r2SCAN0 gives B3 aluminum phosphide (using the r²SCAN-relaxed structure) a calculated Eg of 3.15 eV. Experiment gives it a band gap of 2.5 eV (0 K).
r2SCAN0 predicts that SrSn2Se4 (space group Fdd2, #43) (remark: it relaxed far from the starting structure) has a cell volume per atom of 31.2 A^3/atom. In the lab, SrSn2Se4 (Fdd2) shows a volume of 28.99 Å³/atom (293 K, diffraction).
DFT (PBE) gives BaAl4Se7 (space group Pc, #7) a ΔEf of -1.10 eV/atom.
RPBE predicts that spinel-type potassium tetracyanozincate has an a-axis length of 12.997 Å. Experimentally, it has a = 12.57 Å (H1_1 (spinel type), diffraction).
AM05, under hydrostatic pressure predicts that scheelite-type barium molybdate (space group I4_1/a, #88) has a K0 of 57 GPa. Experiment gives it a bulk modulus of 56 GPa (scheelite, high-pressure synchrotron powder X-ray diffraction).
r2SCAN+rVV10 gives barium magnesium tantalate (space group P-3m1, #164) a ΔEf of -3.38 eV/atom.
PBE0 gives LiGaS2 (space group Pna21) a calculated smallest valence-to-conduction band separation at the same k-point of 4.94 eV. Experiment gives it a band gap of 4.15 eV.
HSEsol gives hexagonal close-packed zinc (remark: the same as without the splitting, since it has no polar mode) a NAC-corrected ω_max at Γ of 138 1/cm.
B3LYP gives rock-salt lanthanum monosulfide (remark: the same as without the splitting, since it is a metal in B3LYP) a NAC-corrected ω_max at Γ of 246 1/cm.
r2SCAN+rVV10 gives beta-Ti3Au a Ti spin moment of 0.27 μB.
PBE0 gives Tl2Hg3Se4 (space group C2/c, #15) a cell volume per atom of 30.6 A^3/atom. As measured, it has a volume of 27.26 Å³/atom (293 K, diffraction).
PBE0 gives Na3As-type sodium antimonide (using the r2SCAN-rVV10 relaxed structure) a calculated smallest valence-to-conduction band separation at the same k-point of 1.60 eV. As measured, Na3Sb (P63/mmc) has a band gap of 1.1 eV (hexagonal, Na3As type, n-type).